Cu₃Cr (space group Pm-3m, no. 221) | WC (remark: not the ground state) | near-Fermi-level density of states (DOS, window half-width ≈ 0.2 eV) 0.616 states/eV per atom | mean Fermi velocity ⟨vF⟩ 4.025 10⁵ m/s | spin polarization near the Fermi level 1.45 % | largest local spin magnetic moment μ_spin 3.127 Bohr magnetons
Zr5Ni2Pd (space group P-4m2) | SevenNet-0 (machine-learned potential) (remark: without LO-TO splitting) | highest Γ-point phonon frequency 225 cm^-1
ordered InAs₀.₈Sb₀.₂ (space group R-3m, no. 166) | DFT (r2SCAN) | V/N 24.0 Å³/atom
GaNiMg₂O₆ (space group R3, no. 146), +0.5% biaxial strain in the (0001) plane | DFT (PBEsol) | near-Fermi-level density of states (DOS, window half-width ≈ 0.2 eV) 0.581 states/eV per atom | spin polarization near the Fermi level -67.80 % | largest local spin magnetic moment μ_spin 0.229 Bohr magnetons | strain-induced change in total energy 0.344 meV/atom | mean biaxial stress (tension positive) 1.551 GPa
As4Se2S3 (space group C2/c), -3.6% uniaxial strain along [100], other dimensions held | revPBE0 | theoretical minimum direct band gap 2.099 eV | median energy of optical transitions 5.444 eV
NiCuAl₄Ru₆ (space group P3m1, no. 156) | PET-OMat-S (machine-learned potential) | compression modulus 186 GPa
La₂MgPbO₅ (space group Immm, no. 71), on the lattice of BaMgLa2O5 | DD-r²SCANH | theoretical bandgap 3.13 eV
Ni₈IrTa₂ (space group C2/m, no. 12) | hybrid DFT (HSE06) (remark: doubtful: it includes the strain energy of another functional's geometry) | formation energy from the elements -0.17 eV atom⁻¹
Sn₃Pd₂ (space group P-3m1, no. 164) | BEEF-vdW | formation energy from the elements -0.31 eV atom⁻¹
CuH (space group P63mc) | optB88-vdW | V/N 8.3 Å³/atom; vs lab value: volume 8.36 Å³/atom (diffraction)
CeAu2Ga2 (space group I4/mmm) | DFT (r2SCAN) | near-Fermi-level density of states (DOS, window half-width ≈ 0.2 eV) 1.775 states/eV per atom | spin polarization near the Fermi level 68.97 % | largest local spin magnetic moment μ_spin 0.775 Bohr magnetons
IrMo₂O₆ (space group P-3m1, no. 164), at 5 GPa | r²SCAN+SOC (remark: not the ground state) | near-Fermi-level density of states (DOS, window half-width ≈ 0.2 eV) 0.185 states/eV per atom | largest local spin magnetic moment μ_spin 1.769 Bohr magnetons | max. abs. orbital moment on a single atom 0.056 Bohr magnetons